Simulation summary

Pd3Bi2AlI2 in I-4m2, external pressure of 4.5 GPa
functional: rev-vdW-DF2
calculated energy band gap: 0.00 eV

Sr3Ti2SnO9 in P4/mmm, +1.5% equibiaxial strain in (001)
functional: PBE
out-of-plane strain ε_⊥ for the (001) orientation: -0.854 %

europium monotelluride in Fm-3m
functional: r2SCAN+rVV10
cell volume per atom: 34.1 Å³ per atom
measured: volume = 35.68 Å³/atom (diffraction)

SrTiO3 in R3m
functional: SevenNet-l3i5 (machine-learned potential)
E_form: -3.15 eV per atom
measured: SrTiO3 (cubic, Pm-3m): formation enthalpy = -1670.7 kJ/mol (298 K)

tetra-auricupride (AuCu), -1% equibiaxial strain in (001)
functional: PBE
remark: without LO-TO splitting
highest phonon wavenumber at q = 0 (without LO–TO splitting): 187 cm^-1

In3Ga2BN6 in P3m1, external pressure of 5 GPa
functional: PBE
remark: doubtful: the gap is so narrow that the bands may be inverted
electron effective mass: 0.07 mₑ

InGaN2 in P3m1, uniaxially strained by -1% along [11-20]
functional: PBE+D3
ΔE vs. the undeformed cell: 0.821 meV/atom
uniaxial stress (tension positive): -1.815 GPa

TaMo2Cu2Al6 in Cm, +1.6% equibiaxial strain in (001)
functional: revTPSS
electronic density of states near the Fermi level (within about 0.4 eV): 0.445 states/eV per atom
ΔE vs. the undeformed cell: 4.634 meV/atom
mean in-plane normal stress in the tension-positive convention: 3.095 GPa

wurtzite AlP in P63mc, +3% uniaxial strain along [11-20], other dimensions held
functional: GW (G0W0 from PBE)
calculated smallest valence-to-conduction band gap at the same k-point: 2.999 eV
measured: unstrained AlP (F-43m): smallest direct gap = 3.6 eV (298 K)

CuPbO2 in P4mm
functional: vdW-DF-cx
remark: doubtful: it relaxed to a cell whose proportions differ from the given one's by over 8%; without LO-TO splitting
highest phonon wavenumber at q = 0 (without LO–TO splitting): 496 cm^-1

germanium(II) sulfide in R3m, (0001) biaxial strain, ε_∥ = +1.5%, ε_⊥ = 0
functional: GW (G0W0 from PBE)
remark: doubtful: the step to a band edge, which was taken from another method's bands, may not hold here
calculated energy band gap: 0.24 eV
measured: unstrained GeS (Pnma): band gap = 1.65 eV

Pb4Sn2Nb2O13 in Imm2
functional: PBEsol
cell volume per atom: 14.2 Å³ per atom